Q: What does MS2 give for trigonal Mg1 S3 Se3 Zn5 in No. 156?
A: The computed minimum direct energy gap is 2.047 eV.

Task: estimate the DFT (r2SCAN) result for Os2N in P63/mmc.
Answer: crystal density 19.31 g/cc, nearest-neighbor distance averaged over all atoms 2.175 angstrom, lattice constant a 2.756 angstrom, unit-cell edge length c 10.32 angstrom and average distance from the Os site to its 3 nearest neighbors 2.175 angstrom

Task: estimate the HSEsol result for BaN2 in C2/c (on the lattice of RaN2) (remark: without LO-TO splitting).
Answer: top zone-centre optical mode 1685 cm^-1

Task: estimate the DFT-LDA result for rhombohedral Ni1 Ti2 V3 in No. 166.
Answer: DOS within ~0.2 eV of E<sub>F</sub> 0.918 states/eV per atom

Task: estimate the DFT (r2SCAN) result for orthorhombic Ag1 Pt1 Sr6 in No. 38.
Answer: crystal density 4.232 g/cc, nearest-neighbor distance averaged over all atoms 3.217 angstrom, lattice constant a 10.44 angstrom, b lattice parameter 4.348 angstrom, unit-cell edge length c 14.32 angstrom and first-shell ⟨d⟩ at the Sr site 3.274 angstrom

Task: estimate the CHGNet 0.3.0+D3(BJ) (machine-learned potential) result for monoclinic F1 Li1 O3 S1 in No. 12 (biaxial ε<sub>∥</sub> = +1.5%, (001) plane).
Answer: lowest optical phonon frequency at Γ (imaginary shown as negative) 77.88 cm^-1

Q: What does DFT (r2SCAN) give for hexagonal WC in P-6m2 (-3% biaxial strain in the (11-20) plane)?
A: The lowest optical phonon frequency at Γ (imaginary shown as negative) is 644.5 cm^-1.

Task: estimate the DFT (PBEsol) result for ZrVGe in I4/mmm.
Answer: DOS within ~0.2 eV of E<sub>F</sub> 0.581 states/eV per atom

Q: What does DFT-LDA give for cubic Cs1 Rb1 Se1 in No. 216?
A: The V/N is 42 Å3/atom.

Task: estimate the DD-RSH-CAM result for BeZnSTe in R3m.
Answer: computed minimum direct energy gap 1.917 eV

Task: estimate the DFT (PBEsol) result for tetragonal Be1 Bi4 Cd1 Pb2 in No. 82.
Answer: DOS within ~0.2 eV of E<sub>F</sub> 0.248 states/eV per atom, shear modulus (VRH average) 11.66 GPa, Young's modulus (Voigt–Reuss–Hill average) 31.71 GPa, C<sub>11</sub> 46.32 GPa, C<sub>12</sub> 32.63 GPa and C<sub>13</sub> 32.71 GPa

Q: What does DFT (PBEsol) give for AlAsO4 in I-4 (+3% biaxial strain in the (001) plane)?
A: The elastic strain energy is 2.985 meV/atom and the average in-plane stress (tensile positive) is 0.992 GPa.

Q: What does r2SCAN0 give for antiperovskite Ca<sub>3</sub>SnO in No. 221 (biaxial ε<sub>∥</sub> = +1.5%, (110) plane)?
A: The computed band gap E<sub>g</sub> is 1.2 eV.

Task: estimate the hybrid DFT (HSE06) result for orthorhombic Hg2 S2 Se2 Ti1 in No. 42.
Answer: computed band gap E<sub>g</sub> 1.5 eV

Task: estimate the AM05+U result for monoclinic Cd1 Cu2 S2 Si1 Te2 in No. 5 (+1% uniaxial strain parallel to [001]).
Answer: computed band gap E<sub>g</sub> 0.9 eV

Experimentally, Cd0.2Zn0.8Se (alloy, zincblende, F-43m) has a band gap of 2.37 eV (film, 300 K, spectroscopic ellipsometry).
Q: What does revM11 give for CdZn4Se5 in R3m (remark: doubtful: the k-mesh, or the interpolation on it, may be too coarse)?
A: The computed minimum direct energy gap is 7.553 eV.